Simulation summary

Within DFT (PBE), Ti6Fe7Ga16 [I4/mmm] is found to have a volume of 14.7 Å^3/atom.
Within GFN1-xTB (tight binding), In2Ga3AsN4 [No. 1] (uniaxial strain ∥ [001]: +1.6%) is found to have a volume of 16.0 Å^3/atom.
Within PET-OMat-S+D3(BJ) (machine-learned potential), WMo3S8 [P-6m2] (+1% biaxial strain in the (0001) plane) is found to have a volume of 17.8 Å^3/atom.
2H-SiGe (uniaxial strain ∥ [11-20]: -4.5%) was studied in PW91, where its volume equals 21.4 Å^3/atom.
Within PET-OMat-S (machine-learned potential), orthorhombic Ni2Ge (ε_biax = -3% in the (100) plane) is found to have a volume of 11.9 Å^3/atom.
FePt [No. 44] was studied in MACE-MPA-0 (machine-learned potential), where its volume equals 14.1 Å^3/atom. As measured, FePt (P4/mmm) has a volume of 13.70 Å³/atom (diffraction).
Within MS2, delafossite CuScO2 [R-3m] (at 6 GPa) is found to have a volume of 12.3 Å^3/atom. Measurements on CuScO2 (R-3m) at ambient pressure find a volume of 12.75 Å³/atom (diffraction).
RuAl2 [No. 139] was studied in DFT (PBEsol), where its volume equals 13.7 Å^3/atom.
NiCr2O4 [No. 227] was studied in MACE-MPA-0 (machine-learned potential), where its volume equals 10.7 Å^3/atom. In the lab, it shows a volume of 10.24 Å³/atom (302 K, diffraction).
Within MACE-MPA-0 (machine-learned potential), La2FeVO6 [No. 123] is found to have a volume of 12.4 Å^3/atom.
Within DFT (PBEsol), CaFe2HfO6 [No. 155] (P = 3 GPa) is found to have a volume of 10.0 Å^3/atom.
Within SevenNet-0+D3(BJ) (machine-learned potential), In2AlN3 [No. 156] (ε_biax = +2% in the (10-10) plane) is found to have a volume of 14.2 Å^3/atom.
hexagonal Ni2In [P63/mmc] was studied in DFT (PBE), where its volume equals 14.1 Å^3/atom. Measurements on Ni2In (P63/mmc) find a volume of 13.56 Å³/atom (diffraction).
Within SevenNet-l3i5 (machine-learned potential), SbO2 [No. 136] is found to have a volume of 13.9 Å^3/atom. Experimentally, SbO2 (Pna21) has a volume of 12.81 Å³/atom (diffraction).
MoRe3S4Te4 [R3m] was studied in PET-MAD-S 1.6 (machine-learned potential), where its volume equals 21.6 Å^3/atom.
Within DFT (PBE), In3PAsSb [No. 156] is found to have a volume of 30.7 Å^3/atom.